formula, space group, system, theory, remark, result, measured
Pt3 Sn4, "C2/m, no. 12", -, AM05, -, density of states N(E) averaged over approximately E_F ± 0.4 eV 0.345 states/eV per atom, -
Cd2 O1 S1, "P3m1, no. 156", pressurized to 0.5 GPa, r²SCANh, -, calculated electronic band gap 0.50 eV, -
Cs1 S2 Sc1, "P6₃/mmc, no. 194", [11̄00] axis strained uniaxially by -3%, rVV10, -, lowest zone-centre optic mode frequency (negative when imaginary) 48.79 1/cm, -
LaAlBr6, Fm-3m, -, PET-MAD-S 1.6 (machine-learned potential), -, Voigt–Reuss–Hill shear modulus 15.86 GPa; Young's modulus E in the Hill approximation 41.16 GPa; C11 80.72 GPa; C12 10.49 GPa; C44 8.71 GPa; Hill-averaged Poisson ratio 0.298, -
Cl6 Ru1 Zr1, "P31m, no. 157", -, r²SCAN+rVV10, -, mean atomic volume 24.5 Å³/atom, -
Cl4 F4 K3 Rb1, "Amm2, no. 38", -, DFT (PBEsol), -, E_f -1.87 eV atom⁻¹, -
ordered Si₀.₁Ge₀.₉, "I4̄m2, no. 119", [110] axis strained uniaxially by -0.8%, GFN1-xTB (tight binding), -, calculated electronic band gap 0.00 eV, -
Hf1 S4 Se4 Sn3, "P3m1, no. 156", -, r2SCAN meta-GGA, -, CBM effective mass 0.45 m₀, -
Cu2 Mg1 Mo1, "P4/mmm, no. 123", -, DFT-LDA, -, mean atomic volume 13.4 Å³/atom, -
Co4Pd, Immm, -, r2SCAN meta-GGA, -, mean atomic volume 11.8 Å³/atom, -
BaCrF6, R-3m, at 12 GPa, r²SCAN+rVV10, -, net magnetic moment μ 0.25 μB per atom, -
Cu1 Ta2 W1, "Fm3̄m, no. 225", -, LDA (VWN), -, density of states N(E) averaged over approximately E_F ± 0.2 eV 0.857 states/eV per atom; average band velocity magnitude at E_F 3.433 10⁵ m/s, -
Pb1 Si2, "P2/m, no. 10", -, DFT (PBEsol), without LO-TO splitting, highest phonon wavenumber at q = 0 (without LO–TO splitting) 442 1/cm, -
NbV3Ni8, Immm, -0.5% biaxial strain in the (001) plane, DFT (PBEsol), -, calculated electronic band gap 0.00 eV, -
As1 K3 O9 Ta2, "P3̄m1, no. 164", -, DFT (PBEsol), -, E_f -2.29 eV atom⁻¹, -
Sb2 Ta1, "P4/nmm, no. 129", at the lattice parameters of HfSb₂, HSE06 hybrid DFT, -, calculated electronic band gap 0.00 eV, "unstrained Sb2 Ta1 (C2/m): band gap 0 eV (a metal, no gap)"
Ba1 Ca1 Sb1, "P4/nmm, no. 129", -, DFT (PBEsol), without LO-TO splitting, highest phonon wavenumber at q = 0 (without LO–TO splitting) 204 1/cm, -
Y2InGe, Amm2, -, r2SCAN meta-GGA, -, density of states N(E) averaged over approximately E_F ± 0.2 eV 0.626 states/eV per atom; average band velocity magnitude at E_F 3.810 10⁵ m/s; Drude plasma energy ħω_p averaged over directions 3.377 eV; direction-averaged resistivity scaling figure of merit (ρ_0λ) 18.49 10⁻¹⁶ Ω m², -
Cu1 Ni1 Zr4, "Cmmm, no. 65", -, r2SCAN meta-GGA, -, E_f -0.18 eV atom⁻¹, -
O3 Si1 Sr1, "Pm3̄m, no. 221", -, HSE06 hybrid DFT, -, calculated E_g^dir 5.332 eV, -
Ni4In5Sn3, P-43m, -, HISS, -, mean atomic volume 19.1 Å³/atom, -
VPd, Pmma, -, rev-vdW-DF2, -, mean atomic volume 14.0 Å³/atom, -
Al1 Cu1 Ni1, "Imma, no. 74", -, DFT (PBEsol), -, bulk elastic modulus 149 GPa, -
Hg3 S3 Te1 Zn1, "Pmn2₁, no. 31", -, HSE06 hybrid DFT, -, calculated electronic band gap 0.80 eV, -
InAl3N4, Amm2, "+3% biaxial strain in the (001) plane, other dimensions held", HSE12, -, calculated electronic band gap 3.28 eV, -
C1 N2 Nb2 Zr1, "I4/mmm, no. 139", -, DFT (PBEsol), -, density of states N(E) averaged over approximately E_F ± 0.2 eV 0.422 states/eV per atom; Voigt–Reuss–Hill shear modulus 162.6 GPa; Young's modulus E in the Hill approximation 411.8 GPa; C11 493.6 GPa; C12 264.9 GPa; C13 111.3 GPa, -
B5Al2P4As3, R3m, -, PET-OMAD-S (machine-learned potential), -, mean atomic volume 14.6 Å³/atom, -
H2 I2 O1 Pb2 S1, "Cm, no. 8", -, DSH, -, calculated E_g^dir 3.193 eV, -
Mn1 Ni1 O6 Pd1, "P312, no. 149", -, HSE06 hybrid DFT, -, maximum spin magnetic moment on a single atom 2.801 Bohr magnetons, -
Au2 Nb1, "Immm, no. 71", -, DFT-LDA, -, density of states N(E) averaged over approximately E_F ± 0.2 eV 0.587 states/eV per atom; average band velocity magnitude at E_F 3.818 10⁵ m/s, -
Co1 Cu1 W2, "Pmm2, no. 25", -, BEEF-vdW, -, E_f 0.26 eV atom⁻¹, -
Al1 C2 Hf1, "P4/mmm, no. 123", -, HSE06 hybrid DFT, without LO-TO splitting, highest phonon wavenumber at q = 0 (without LO–TO splitting) 660 1/cm, -